Simulation summary

We ran HSEsol, of the electrons alone, at long wavelengths on AgSi₂As₃ (Cmc2₁, No. 36) and found that its birefringence is 0.200 and its n is 3.540.

We ran r2SCAN, of the electrons alone, at long wavelengths on Ga₂Nb₄O₁₃ (C2/m, No. 12) and found that its birefringence is 0.083 and its n is 2.117.

When gallium orthovanadate (R3c, No. 161) is calculated with r2SCAN, of the electrons alone, at long wavelengths, the birefringence is 0.022 and the n is 1.841.

We ran PBE0, of the electrons alone, at long wavelengths on Ac₂Zr₂TaNbO₁₂ (P2, No. 3) and found that its birefringence is 0.154 and its n is 1.955.

When YAl₇N₈ (P3m1, No. 156) is calculated with r2SCAN, of the electrons alone, at long wavelengths, the birefringence is 0.008 and the n is 2.148.

We ran HSE06, of the electrons alone, at long wavelengths on KCu2ScB2S6 (P63/m) and found that its birefringence is 0.611 and its n is 2.141.

When titanium(IV) oxide (P321, No. 150) is calculated with HSE06, of the electrons alone, at long wavelengths, the birefringence is 0.024 and the n is 2.445. As measured, TiO2 (phase not stated) has a refractive index of 2.58. As measured, TiO2 (rutile, P42/mnm) has a size of the birefringence of 0.29 (at 589 nm, uniaxial positive).

We ran r2SCAN, of the electrons alone, at long wavelengths on pyrochlore yttrium dititanate and found that its birefringence is 0.000 and its n is 2.319. In experiments on it, the refractive index is 2.34 (quoted bulk value).